RbNaCdTe2 (I-4m2) / DFT-PBEsol / formation energy: -0.76 eV/atom
V4ZnC2Sb (P-6m2) / DFT-PBEsol / volume: 12.4 Å³/atom
Co2Fe (C2/c) / DFT-HSE06 / magnetic moment: 2.34 μB/atom
FeAsO4 (I41md) / PET-OMat-S (machine-learned potential) / elastic constant C44: 126.2 GPa / Poisson's ratio (Hill average): 0.128 / longitudinal speed of sound in a polycrystal: 6.288 km/s / transverse speed of sound in a polycrystal: 4.107 km/s / elastic Debye temperature: 624.4 K
Ga3SeS2 (P-1) / DFT (LDA) / hole mass (harmonic mean over directions): 0.289 m_e / energy of mixing from GaS and GaSe in the R-3m structure: 2.041 meV/atom
MnNiO2 (Cmmm) / optB88-vdW / density of states within about 0.4 eV of the Fermi level: 0.580 states/eV per atom / spin polarisation near the Fermi level: 16.08 % / largest spin moment on one atom: 3.999 μB
PdNi2AgSn2 (Cmmm) / HSE12s / density of states within about 0.2 eV of the Fermi level: 0.340 states/eV per atom
lithium thioindate (Pmn21) / PET-OMAD-S (machine-learned potential) (remark: without LO-TO splitting) / highest zone-center phonon: 423 cm-1 [observed: LiInS2 (Pna21): highest zone-centre phonon 400 cm⁻¹ (at room temperature, by infrared reflectivity, on a single crystal)]
SrCa5P3At3 (Cm) / DFT-r2SCAN / hole mass (harmonic mean over directions): 0.651 m_e / highest zone-centre vibration of the computed cell: 267.2 cm⁻¹ / energy of mixing from Sr2PAt and Ca2PAt in the R-3m structure: 4.126 meV/atom
chalcostibite CuSbS2 (Pnma), +1.2% biaxial strain in the (100) plane / DFT-r2SCAN / lattice constant a: 6.055 Å / lattice constant b: 3.837 Å / lattice constant c: 14.74 Å / density: 4.839 g/cm³ / mean distance to the nearest neighbour: 2.329 Å / shortest distance from S to its first shell of neighbours: 2.286 Å [observed: CuSbS2 (Pnma): a = 6.016, b = 3.797, c = 14.499 Å (powder XRD, on the paper's own axes); unstrained CuSbS2 (chalcostibite, Pnma): density 5.01 g/cm³ (calculated from X-ray cell)]
NiCu2Sn2 (P-6m2), on the lattice of PdCu2Sn2 / r2SCAN+rVV10 / density of states within about 0.2 eV of the Fermi level: 0.301 states/eV per atom
α-VIr, -1.5% uniaxial strain along [100] / DFT-HSE06 (remark: without LO-TO splitting) / highest zone-center phonon: 403 cm-1
AuCuHgSnS4 (I-4) / DFT (LDA) / calculated band gap: 0.00 eV
TaPtAl2 (Cmmm) / DFT-PBEsol / volume: 15.3 Å³/atom
GaTlF6 (R-3) / DFT-r2SCAN / formation energy: -2.44 eV/atom
SiGe3 (Cmcm) / GFN1-xTB (tight binding) / volume: 23.7 Å³/atom